First-principles data

(10$\bar{1}$0)-oriented NiAs-type barium oxide surface, 9.7 Å slab by HISS → calculated band gap 2.17 eV; vs experiment: bulk BaO (Fm-3m): band gap 3.95 eV
SrGeV$_2$O$_8$ (space group P$\bar{3}$), neutral vanadium-site vacancy, 36-atom cell, chemical potentials of the pure elements by HSE06 hybrid DFT (remark: doubtful: it includes the strain energy of another functional's geometry) → formation energy 12.41 eV
(11$\bar{2}$0)-oriented LaZnPS surface (space group R$\bar{3}$m), 10.8 Å slab by SG4 → ionization energy 4.14 eV
(010)-oriented iron diantimonide surface (space group Pnnm), 16.1 Å slab by DFT-LDA (remark: doubtful) → density of states within about 0.2 eV of the Fermi level 0.660 states/eV per atom
(010)-oriented PtAgO$_2$ surface (space group C2/m), 7.7 Å slab by HSE06 hybrid DFT (remark: doubtful: it includes the strain energy of another functional's geometry) → surface energy 2.06 J/m2
HfZr$_2$Ti$_3$Sn$_3$ (space group Amm2) by PBEsol+DMFT → largest lasting moment of a d shell in the paramagnet 0.187 μB, largest instantaneous moment of a d shell 1.673 μB, mass enhancement of the quasiparticles 1.155
InAlBP$_3$ (space group Pmn2$_1$), In-site Si, substitution level 1/4 by r²SCAN+D3(BJ) → calculated widest gap near the Fermi level 0.203 eV, calculated gap between filled and empty levels 0.000 eV
(110)-oriented Nb$_4$CrN$_5$ surface (space group I4/m), 9.7 Å slab by r²SCAN+rVV10 → net magnetic moment 0.31 μB/atom
alpha-PbO2-type GeO2 (space group Pbcn), Pt substituting for Ge, 1 in 16 by r2SCAN meta-GGA → substitution energy 3.76 eV
Nb4VGa3 (space group I4/mcm) by r2SCAN meta-GGA → volume 16.2 Å³/atom
RhAu7 (space group Fm-3m), Ag substituting for Au (next to 12 Au), 1 in 28 by SOGGA11 → density of states within about 0.4 eV of the Fermi level 0.597 states/eV per atom
HfAu (space group Pmma) by DFT (PBEsol) → volume 18.7 Å³/atom
CaCoSi (space group P4/nmm) by MS-PBEl (remark: doubtful: it includes the strain energy of another functional's geometry) → formation energy -0.43 eV/atom
pyrochlore-type scandium disilicate, Sc-site Cd, substitution level 1/8 by PET-OMat-S (machine-learned potential) → substitution energy 7.01 eV
RuCoSi$_2$ (space group P2$_1$) by DFT (PBEsol) → lattice constant a 4.561 Å, lattice constant b 4.560 Å, lattice constant c 4.567 Å, density 7.559 g/cm³, mean distance to the nearest neighbour 2.324 Å, β of the conventional cell 90.20 °
(100)-oriented Mo$_2$Rh$_2$Pt$_5$ surface (space group C2/m), 12.4 Å slab by r²SCAN+SOC → work function 5.03 eV
NbWS$_2$Te$_2$, neutral W-site vacancy in a sheet, 36-atom cell, chemical potentials of the pure elements by r2SCAN meta-GGA → formation energy 3.02 eV
Zr$_2$TiGeO$_8$ (space group Cmm2), neutral Zr-site vacancy (site 2 of 2), calculated in a cell of 24 atoms by LAK → net spin moment of the cell 4 μB, largest spin moment on one atom 0.981 μB
diamond cubic silicon by HSE06 hybrid DFT → calculated smallest direct gap 3.308 eV; vs experiment: smallest direct gap 3.4 eV (diamond, approximate)
A15 Ti$_3$Pt, Pt-site Zn, substitution level 1/8 by r2SCAN meta-GGA → lattice constant a 5.026 Å, mean distance from the doped site to its 12 nearest neighbours 2.837 Å, change in volume per atom 0.221 %
TaRhNi$_2$ (space group Amm2), neutral Rh-site vacancy, calculated in a cell of 32 atoms by HSE06 hybrid DFT → density of states within about 0.4 eV of the Fermi level 0.292 states/eV per atom
Ag$_9$Cu (space group C2/m) by r²SCAN+D3(BJ)-ATM (remark: doubtful: it includes the strain energy of another functional's geometry) → formation energy 0.04 eV/atom
Sc2IrNi3 (space group R-3m), neutral Ir vacancy, 24-atom cell by DFT (PBEsol) → density of states within about 0.4 eV of the Fermi level 0.894 states/eV per atom
(110)-oriented ordered Sn$_{0.2}$Ge$_{0.8}$ surface (space group I4$_1$/a), 9.8 Å layer with hydrogen surface passivation by HSE06 hybrid DFT → calculated band gap 1.72 eV